Simulation summary

Compound & Symmetry & System & Theory & Result & measured \\
\hline
TiZrO$_{4}$ & P2$_{1}$/m, monoclinic & (100) biaxial strain, ε = +0.75% & GGA-PBE & calculated smallest direct gap 2.796 eV & unstrained TiZrO4 (alloy, Pbcn): band gap 3.65 eV (diffuse reflectance at room temperature) \\
Al$_{2}$Ta & P6/mmm, hexagonal & - & SCAN & calculated band gap 0.00 eV & - \\
Sb$_{5}$GaN$_{4}$As$_{2}$ & P31m, trigonal & in the In$_{5}$GaN$_{4}$As$_{2}$ lattice & GGA-PBEsol & lowest optical phonon at the zone centre (negative if imaginary) -81.56 cm⁻¹ & - \\
CdAg$_{4}$SrO$_{4}$ & C2, monoclinic & - & MACE-MPA-0 (machine-learned potential) & lowest optical phonon at the zone centre (negative if imaginary) 39.25 cm⁻¹ & - \\